Calculated properties

Q: What does PBEsol give for KNaZn2P2 (P4mm)?
A: The c33 is 32.38 GPa, the c44 is 17.05 GPa, the ν_VRH is 0.232, the polycrystalline longitudinal sound velocity is 4.224 km/s, the polycrystalline transverse sound velocity is 2.495 km/s and the Debye temperature from elastic wave velocities is 300.2 K.

Q: What does LDA give for KTe (Pbam) (at the lattice parameters of RbTe)?
A: The calculated smallest valence-to-conduction band gap at the same k-point is 0.655 eV.

Task: estimate the HSE12+SOC result for TiWC (Pmn21).
Answer: calculated bandgap energy 0.00 eV

Q: What does GW (G0W0 from r²SCAN) give for Sc2InN3 (P-3m1)?
A: The calculated smallest valence-to-conduction band gap at the same k-point is 3.311 eV.

Task: estimate the PBEsol result for HfTeH2 (R3m).
Answer: c33 222.0 GPa, c44 46.26 GPa, ν_VRH 0.227, polycrystalline longitudinal sound velocity 4.438 km/s, polycrystalline transverse sound velocity 2.636 km/s and Debye temperature from elastic wave velocities 366.7 K

Task: estimate the revM11 result for AsSeCl (P3m1) (under biaxial strain of -1.5% in the (0001) plane).
Answer: calculated smallest valence-to-conduction band gap at the same k-point 6.061 eV

Q: What does PBEsol give for SrCaO2 (I4_1/amd)?
A: The CBM effective mass is 0.53 m₀.

Q: What does r2SCAN give for YZnIn2 (C2/m)?
A: The volume per atom is 22.4 Å^3/atom.

Task: estimate the GW (G0W0 from r²SCAN) result for TiS2 (C2/m) (at the lattice parameters of ZrS2).
Answer: calculated bandgap energy 1.10 eV
In experiments on unstrained TiS2 (C6 (CdI2 type), P-3m1), the optical gap is 0.7 eV (298 K, near-stoichiometric, slightly Ti-rich).

Task: estimate the HSE06 result for Li2Te (P4/nmm).
Answer: formation energy from the elements -1.11 eV per atom
Experimentally, Li2Te (Fm-3m) has a formation enthalpy of -355.64 kJ/mol (298.15 K).

Task: estimate the HSE06 result for ScGaAlN3 (I4mm).
Answer: volume per atom 9.8 Å^3/atom

Q: What does PBEsol give for InAl4BSb6 (P3m1)?
A: The incompressibility is 55 GPa.

Q: What does PBEsol give for SrBi2S6 (P-31m)?
A: The calculated bandgap energy is 0.00 eV.

Task: estimate the MACE-MPA-0 (machine-learned potential) result for Hf3ON (R3m).
Answer: formation energy from the elements -1.77 eV per atom

Q: What does r²SCAN-L give for CaLu3 (P-6m2)?
A: The electronic DOS in a window of about ±0.2 eV centered on the Fermi energy is 1.615 states/eV per atom and the mean carrier speed at the Fermi energy is 1.381 10⁵ m/s.

Q: What does HSE06 give for Sb2O2Se (I4/mmm) (remark: doubtful: it includes the strain energy of another functional's geometry)?
A: The formation energy from the elements is -0.81 eV per atom.

Q: What does PBEsol give for CuNb2O6 (P-1) (remark: not the ground state)?
A: The Debye temperature from elastic wave velocities is 447.9 K.

Q: What does HISS give for AlPt3 (Pm-3m)?
A: The volume per atom is 14.4 Å^3/atom.

Task: estimate the r²SCAN+rVV10 result for H4SnAs2F2 (C2/m).
Answer: calculated bandgap energy 0.73 eV

Task: estimate the DD-RSH-CAM result for Zn2SSe (P-4m2) (under biaxial strain of +1.6% in the (001) plane).
Answer: calculated smallest valence-to-conduction band gap at the same k-point 3.394 eV

Task: estimate the r2SCAN result for SrCuZnGa2 (I-4m2) (on the lattice of SrAuZnGa2).
Answer: electronic DOS in a window of about ±0.2 eV centered on the Fermi energy 0.436 states/eV per atom, Drude ħω_p (rms average over x, y and z) 5.675 eV, Drude ħω_p (ab-plane component) 5.549 eV, free-carrier plasma energy in the c direction 5.918 eV, (ρλ)_avg over directions 12.17 10⁻¹⁶ Ω m² and ρλ figure of merit for basal-plane transport 11.77 10⁻¹⁶ Ω m²

Task: estimate the HSE06 result for In6N3PAs2 (P31m) (under 8 GPa).
Answer: electronic DOS in a window of about ±0.4 eV centered on the Fermi energy 0.093 states/eV per atom

Q: What does mBEEF give for Ti4CAs2N (P-3m1) (at the lattice parameters of Ti4CSb2N)?
A: The electronic DOS in a window of about ±0.2 eV centered on the Fermi energy is 0.567 states/eV per atom.

Task: estimate the LDA result for TaIrCu4 (F-43m).
Answer: electronic DOS in a window of about ±0.2 eV centered on the Fermi energy 0.241 states/eV per atom

Task: estimate the PBEsol+DMFT result for FeSi-type MnSi.
Answer: calculated bandgap energy 0.00 eV
Measurements on it find a band gap of 0 eV (a metal, no gap).

Task: estimate the WC result for HfZrGa (P6_3/mmc).
Answer: electronic DOS in a window of about ±0.2 eV centered on the Fermi energy 0.949 states/eV per atom

Q: What does r2SCAN give for h-TiAl2?
A: The a-axis lattice constant is 3.913 Å, the b-axis length is 12.07 Å, the c lattice constant is 3.993 Å, the volumetric mass density is 3.587 g cm⁻³ and the mean nearest-neighbor separation is 2.719 Å.
Measurements on it find a = 3.959, b = 12.094 Å (diffraction, on the paper's own axes). Measurements on TiAl2 (I41/amd) find a density of 3.512 g/cm³ (X-ray density).

Task: estimate the PBEsol result for wurtzite MgSe (P6_3mc) (under biaxial strain of +2.4% in the (10-10) plane).
Answer: volume per atom 26.7 Å^3/atom

Q: What does PBEsol give for Al4Sb3As (R-3m)?
A: The volume per atom is 21.7 Å^3/atom.

Q: What does vdW-DF2 give for CdSnZn2Te4 (I-4) (+0.75% [001] uniaxial strain)?
A: The volume per atom is 38.3 Å^3/atom.

Q: What does PBEsol give for Hf4RhIn (P4/mmm)?
A: The lowest ω_opt(Γ) (< 0 if imaginary) is 57.04 cm^-1.

Q: What does PBEsol give for CuAgSb (P4/nmm) (remark: without LO-TO splitting)?
A: The highest phonon wavenumber at q = 0 (without LO–TO splitting) is 181 cm^-1.